DFT results

crystal; symmetry; case; method; result; expt.
LiMnWCl6; P312; -; r2SCAN with spin-orbit coupling in second variation; orbital magnetic moment of the most magnetic atom (r2SCAN) 0.007 Bohr magnetons; -
cubic TaIrSi; F-43m; compare: structure; DFT-LDA; LDA-calculated energy gap 0.68 eV; -
hexagonal CeRu₃Si₂; P6/mmm; -; r2SCAN meta-GGA; volume per atom 16.3 Å3/atom; -
hexagonal RbCd₂Zn₂Sb₃; P6₃/mmc; -; r2SCAN meta-GGA; electronic dielectric permittivity εel (r2SCAN meta-GGA) 13.28; -
rhombohedral BaZn(CO₃)₂; R-3c; -; PBE0; volume per atom 12.6 Å3/atom; -
Mn4Ni4Be2P; P4/nmm; -; r2SCAN+rVV10; volume per atom 11.2 Å3/atom; -
tetragonal Rh₉H; I4/mmm; -; r2SCAN meta-GGA; net spin moment 0.00 μ_B/atom; -
NaLu5C2O4; C2/m; -; r2SCAN meta-GGA; ΔHf -2.37 eV atom⁻¹; -
tetragonal Mn₄Al₄C; I4/mmm; -; DFT (PBE); volume per atom 12.2 Å3/atom; -
orthorhombic Li₅NdCu₂; Cmcm; element: Cu; r2SCAN meta-GGA; "principal component of the electric field gradient at the copper nucleus 5.49 10²¹ V/m²; Cu quadrupolar asymmetry parameter ηQ 0.52; ⁶³Cu nuclear quadrupole coupling constant (NQCC) 29.18 MHz; nuclear quadrupole resonance (NQR) frequency of copper-63 15.22 MHz"; -
rhombohedral thallium antimony telluride; R-3m; -; HSE06 hybrid DFT; calculated Eg 0.33 eV; -
Rb2MgNiF6; P4/mmm; -; r2SCAN+U; "ferromagnetic stabilization energy at fixed geometry -21.9 meV per magnetic atom; change in the magnetic energy difference (antiparallel minus parallel) per 1% volume increase 0.68 meV per magnetic atom; ratio of local moment magnitudes in the ferromagnetic state to those in the antiferromagnetic state 1.01; volume change on going from antiparallel to parallel spin order 0.10 %; absolute change in E_AFM − EFM at ΔV/V = +1% 0.68 meV per magnetic atom; magnitude of the volume change needed to make the two magnetic orders degenerate 32.3 %"; -
tetragonal CsMn₂F₆; I-4m2; -; r2SCAN+U; volume per atom 15.8 Å3/atom; -
trigonal La₂SnCl₂; P-3m1; -; r2SCAN+rVV10; net spin moment 0.00 μ_B/atom; -
YCo2B2; C2/c; -; DFT (PBE); calculated Eg 0.00 eV; -
antiferroelectric NaCN; Pmmn; -; HSE06 hybrid DFT; calculated Eg (direct) 7.10 eV; -
Y2TiB4N; P63/mmc; -; r2SCAN meta-GGA; "ρ 5.23 g/cc; decomposition energy (negative if stable) 110 meV/atom; crystal binding energy relative to isolated atoms 6.34 eV atom⁻¹; total DOS at the Fermi energy 0.25 per eV per atom"; -
rhombohedral RbYS₂; R-3m; -; r2SCAN meta-GGA; volume per atom 27.4 Å3/atom; volume = 26.95 Å³/atom (302 K, diffraction)
tetragonal lithium hydroxide; P4/nmm; compare: structure; DFT-LDA; "volume V calculated within the local density approximation (LDA) 7.94 Å3/atom; energy of formation ΔEf (DFT-LDA) -1.771 eV atom⁻¹"; volume = 9.08 Å³/atom (diffraction), formation enthalpy = -487.23 kJ/mol (298 K)
orthorhombic Ta₃B₂C₂; Immm; -; DFT (PBE); net spin moment 0.00 μ_B/atom; -
monoclinic KRe₃O₂N₄; Cm; -; r2SCAN+rVV10; ΔHf -0.73 eV atom⁻¹; -
cubic CaFe₃Ti₄O₁₂; Im-3; -; r2SCAN+U; ΔHf -2.78 eV atom⁻¹; -
rhombohedral Na₉Ba₄O; R3; -; DFT (PBEsol); volume per atom 41.8 Å3/atom; -
triclinic Na₃CoO₃; P-1; -; DFT (PBE); "ρ 2.95 g/cc; decomposition energy (negative if stable) 11 meV/atom; crystal binding energy relative to isolated atoms 3.79 eV atom⁻¹"; -